DFT results

Formula; Space group; System; Method; Remark; Result; expt.
PtPdSi2; Pmn2_1; Ni substitutional on Pd, substitution level 1/8; SCAN; -; DOS within ~0.4 eV of E_F 0.271 states/eV per atom; -
BiTeCl; P6_3mc; -; HSE06 hybrid DFT; -; computed E_g 1.73 eV; band gap 0.7 eV (polar hexagonal layered, optical spectroscopy)
Ba2AlSb; Amm2; neutral Ba self-interstitial, 32-atom supercell, elemental reference states; PET-MAD-S 1.6 (machine-learned potential); -; energy of formation 1.92 eV; -
Te; -; (0001) film, slab thickness of about 12 Å; r2SCAN+D3(BJ); -; electron affinity χ 5.02 eV; -
MoN; P6_3/mmc; W substitutional on Mo (site 2 of 2), 25% W-doped; DFT (PBEsol); -; DOS within ~0.4 eV of E_F 0.394 states/eV per atom; -
Ru2PtNi; Pmmm; (110) surface plane, 4.3 Å thin film; r2SCAN meta-GGA; -; surface energy σ 2.03 J m-2; -
Al5PAs4; Cm; -; DFT (PBE); -; computed min. direct gap 1.909 eV; -
HfN; Immm; -; PET-OMat-S (machine-learned potential); -; volume per atom 11.6 Å^3/atom; HfN (Fm-3m): volume 11.53 Å³/atom (diffraction)
RhCo; P-6m2; (11-20) surface plane, 5.2 Å thin film; DFT (PBEsol); -; E_vac − E_F 4.68 eV; -
Pb5S4Se; R-3m; -; MS2; doubtful: it includes the strain energy of another functional's geometry; E_f -0.54 eV atom⁻¹; -
HfZrCN; R3m; W substitutional on Zr, substitution level 1/7; r2SCAN meta-GGA; -; substitution energy E_sub 3.13 eV; -
Ni3Cu2Al5; P4/mmm; (110) surface plane, 4.1 Å thin film; WC; -; E_vac − E_F 4.53 eV; -
Bi2Sb2SeSTe4; -; sheet; PBE0@PBE; doubtful; electron affinity χ 4.51 eV; -
Sc4InN5; C2/m; (100) surface plane, 4.6 Å thin film; PET-MAD-S 1.6 (machine-learned potential); -; surface energy σ 3.57 J m-2; -
MgZnO2; R-3m; -; HSE06@PBE; -; "computed largest spacing between adjacent energy levels near the Fermi level 4.199 eV; computed ε(lowest unoccupied) − ε(highest occupied) 4.199 eV"; Mg0.5Zn0.5O (alloy): band gap 4.5 eV (film)
Al5InAs5P; Cm; -; PBEsol+D3; -; hole effective mass m_h* harmonically averaged over directions 0.227 m0; -
K2MgZnF6; Fm-3m; -; DFT (PBE); -; CBM effective mass 0.53 m0; -
BeF2; P6222; Cu substituting for Be, 1 in 9; r2SCAN meta-GGA; doubtful; "c 4.856 Å; change in average atomic volume -3.336 %"; -
Ge3C; P3m1; -; PBE+D3; -; DOS within ~0.4 eV of E_F 0.204 states/eV per atom; -
4H-SnS2; P63mc; sheet, 1 layer; PBE+D3(BJ); -; CBM effective mass 0.38 m0; -
low quartz (SiO2); -; (0001) surface plane, 10.9 Å thin film; DFT-LDA; -; valence band maximum below the vacuum level 8.62 eV; SiO2 (amorphous): ionisation energy 9.4 eV
NaGe3P3; Pmc2_1; As substitutional on P (site 1 of 3), substitution level 1/12; PET-MAD-S 1.6 (machine-learned potential); -; substitution energy E_sub 0.05 eV; -
TaNbCN; P63mc; neutral Nb vacancy, under -0.8% of biaxial strain in the (0001) plane, 32-atom cell, from the pure elements; DFT (PBEsol); -; energy of formation 2.82 eV; -
WSSe; P-3m1; -; r2SCAN+D3(BJ); -; computed E_g 0.98 eV; WSSe (P3m1): optical gap 1.84 eV (film, 1 layer, photoluminescence band centre)